Computed values

Task: estimate the GGA-PBEsol result for RhRuLa2Ge2 in P-4m2.
Answer: mean atomic volume 21.2 A^3/atom

Q: What does OFR2 give for SiSn in Pmma?
A: The mean atomic volume is 26.6 A^3/atom.

Q: What does r²SCAN give for B2 CdO?
A: The mean atomic volume is 12.2 A^3/atom.
Measurements on CdO (Fm-3m) find a volume of 12.95 Å³/atom (diffraction).

Q: What does LDA give for antifluorite Na2O?
A: The mean atomic volume is 13.2 A^3/atom.
Experiment gives Na2O (Fm-3m) a volume of 14.25 Å³/atom (diffraction).

Q: What does r²SCAN give for GaScBa in P4/nmm?
A: The mean atomic volume is 30.9 A^3/atom.

Q: What does vdW-DF2 give for InAlGa2As3Sb in Cm (+1% biaxial strain in the (100) plane)?
A: The mean atomic volume is 29.4 A^3/atom.

Q: What does GGA-PBEsol give for Sn3SrO4 in P-62c?
A: The mean atomic volume is 17.6 A^3/atom.

Q: What does LDA give for Sn5Mg in P-62m (+2.25% uniaxial strain along [0001])?
A: The mean atomic volume is 25.1 A^3/atom.

Q: What does HSE give for PtCoF6 in R-3 (-1.6% biaxial strain in the (10-10) plane)?
A: The mean atomic volume is 12.8 A^3/atom.
In the lab, unstrained PtCoF6 (R-3) shows a volume of 12.46 Å³/atom (diffraction).

Task: estimate the r²SCAN result for wurtzite-derived MoZn3N4.
Answer: mean atomic volume 12.1 A^3/atom
Experimentally, it has a volume of 12.33 Å³/atom (295 K, diffraction).

Q: What does HISS give for Ir6RuTi in P4/mmm?
A: The mean atomic volume is 13.8 A^3/atom.

Task: estimate the WC result for BaKSb in F-43m.
Answer: mean atomic volume 45.0 A^3/atom